## lithium manganese neptunium sulfide LiMnNpS4 [C2/c]
r2SCAN results
mean atomic volume: 21.9 Å^3/atom

## BaGd2Se4 [Pnma]
r2SCAN+rVV10 results
mean atomic volume: 29.2 Å^3/atom

## PaBr2Cl [Imm2]
r2SCAN+rVV10 results
mean atomic volume: 30.1 Å^3/atom

## sodium yttrium plutonium sulfide Na3YPu2S6 [C2/m]
r2SCAN results
mean atomic volume: 23.5 Å^3/atom

## sodium radium tin sulfide Na2RaSnS4 [I-42m]
r2SCAN+rVV10 results
mean atomic volume: 27.0 Å^3/atom

## magnesium monosulfide [Pm-3n]
r2SCAN+rVV10 results
mean atomic volume: 27.7 Å^3/atom
observed: MgS (Fm-3m): volume = 17.61 Å³/atom (diffraction)

## thallium silver manganese bromide Tl2AgMnBr6 [C2/m]
r2SCAN+U+rVV10 results
mean atomic volume: 28.9 Å^3/atom

## scandium magnesium manganese carbide Sc2MgMnC [P4/mmm]
r2SCAN results
mean atomic volume: 17.0 Å^3/atom

## Cu5Mg4Te3O18 [C2/c]
r2SCAN+U results
mean atomic volume: 11.1 Å^3/atom

## Mn-Fe compound Mn3Fe [Cmcm]
r2SCAN results
mean atomic volume: 13.1 Å^3/atom

## titanium nickel germanide Ti2Ni9Ge [P4/mmm]
r2SCAN results
mean atomic volume: 11.3 Å^3/atom

## C3H6MnN4O4 [Pca21]
r2SCAN+rVV10 results
mean atomic volume: 9.2 Å^3/atom
observed: volume = 9.63 Å³/atom (293 K, diffraction)

## Ba2MoF7 [P1]
r2SCAN+U results
mean atomic volume: 16.2 Å^3/atom

## Ca8Mg [I4/mmm]
r2SCAN results
mean atomic volume: 40.2 Å^3/atom

## ScPS4 [P-1]
r2SCAN+rVV10 results
mean atomic volume: 22.0 Å^3/atom

## Fe-Co compound Fe7Co2 [P-3m1]
r2SCAN results
mean atomic volume: 11.5 Å^3/atom

## barium rhodium antimonide Ba2Rh5Sb4 [Fmmm]
r2SCAN results
mean atomic volume: 23.2 Å^3/atom

## La-Au-Ga compound LaAuGa6 [P4/mmm]
r2SCAN results
mean atomic volume: 19.7 Å^3/atom

## yttrium scandium silicide Y5Sc5Si6 [Amm2]
r2SCAN results
mean atomic volume: 22.0 Å^3/atom

## Sc2CrNpO8 [Cmmm]
r2SCAN results
mean atomic volume: 11.8 Å^3/atom

## iron nickel silicide FeNiSi2 [Cm]
r2SCAN results
mean atomic volume: 10.9 Å^3/atom

## HfZr3Ni2 [Fmm2]
r2SCAN results
mean atomic volume: 18.1 Å^3/atom

## Ti2PtAl [P4/mmm]
r2SCAN results
mean atomic volume: 15.6 Å^3/atom

## calcium nickel aluminum germanide Ca2Ni3AlGe4 [P-4m2]
r2SCAN results
mean atomic volume: 16.7 Å^3/atom